First-principles data

## ErZnIn (space group P6₃mc, No. 186), neutral zinc vacancy (V_Zn), Zn-rich
r²SCAN results
ΔEf: 1.88 eV

## ordered Cs₂LiGa₀.₇₅Al₀.₂₅As₂ (space group C2, No. 5)
HSE06+D3 results
calculated band gap: 1.51 eV

## Zn₄Be₁₂Se₁₅ (space group I4̄3m, No. 217)
r2SCAN+rVV10 results
atomic volume: 17.8 Å³ per atom

## Ti₂Ge (space group P6̄2m, No. 189)
r²SCAN results
magnetic moment per atom: 0.00 μB/atom

## TiTaPb (space group P4/nmm, No. 129)
r²SCAN results
magnetic moment per atom: 0.00 μB/atom

## GdY₂Sc₃O₆(O₂)₃ (space group P1, No. 1)
r²SCAN results
atomic volume: 11.8 Å³ per atom

## La2MgO4 (space group Cmce)
HSE06 results
magnetic moment per atom: 0.00 μB/atom

## Hg₄Zn₃BeSe₈ (space group C2, No. 5)
r2SCAN+rVV10 results
magnetic moment per atom: 0.00 μB/atom

## BiMo₂O₇ (space group P2/c, No. 13)
r²SCAN results
largest atom-resolved magnetic moment: 0.19 Bohr magnetons
magnetic polarization J: 0.00 T
ferromagnetic stabilization energy relative to the lowest competing magnetic order: -10 meV per magnetic atom

## La₂CdNiO₆ (space group P2₁/c, No. 14)
r²SCAN results
atomic volume: 12.7 Å³ per atom

## InAl3N4 (space group I-42m)
r²SCAN results
mass density: 4.54 g/cc
formation energy with respect to competing phases: 54 meV per atom
E_coh: 5.24 eV/atom

## Ac₂O₃ (space group Pnma, No. 62)
r2SCAN+rVV10 results
atomic volume: 17.6 Å³ per atom
lab value: Ac2O3 (P-3m1): volume = 18.16 Å³/atom (diffraction)

## YNi₂Si₂ (space group I4/mmm, No. 139)
r²SCAN results
mass density: 5.89 g/cc
formation energy with respect to competing phases: -60 meV per atom
E_coh: 5.43 eV/atom
density of states at the Fermi energy: 0.58 per eV per atom

## V₄B₁₁ (space group Cmmm, No. 65), no spin
r²SCAN results
ΔHf: -0.51 eV/atom

## (101̄5)-oriented Hf₃B₄N surface (space group P6₃/mmc, No. 194)
r²SCAN results
surface formation energy: 2.71 J/m²

## Lu₂TiTa₂Si₄ (space group P4₁, No. 76)
r²SCAN results
ΔHf: -0.84 eV/atom